rock-salt ZrC was studied in DFT-PBEsol, where its average volume per atom equals 12.7 Å³ per atom. Experiment gives it a volume of 12.98 Å³/atom (298 K, diffraction).
Within PET-OMat-S+D3(BJ) (machine-learned potential), MoW3Se8 [Pmm2] is found to have an average volume per atom of 19.9 Å³ per atom.
TiTaCo2Si2 [Pmn21] (+1.5% uniaxial strain along [001]) was studied in MACE-MPA-0 (machine-learned potential), where its average volume per atom equals 13.3 Å³ per atom.
Within DFT (LDA), GaGeSiO6 [P2] (-0.75% isotropic strain within the (010) plane) is found to have an average volume per atom of 16.0 Å³ per atom.